{"formula": "CuInSe2", "sg": "P-4m2", "case": "+2% biaxial strain in the (001) plane", "experiment": "unstrained CuInSe2 (I-42d): volume 24.29 Å³/atom (diffraction)", "xc": "r²SCAN", "V/N [Å³/atom]": 24.9}
{"formula": "InB7P8", "sg": "Pmm2, No. 25", "case": "at 6 GPa", "xc": "r2SCAN+D3(BJ)", "V/N [Å³/atom]": 15.0}
{"formula": "CuAu-I-type GaAs0.5Sb0.5", "xc": "RPBE", "V/N [Å³/atom]": 28.2}
{"formula": "Mn3Fe3Sn2", "sg": "P4mm", "xc": "PET-OMat-S (machine-learned potential)", "V/N [Å³/atom]": 14.1}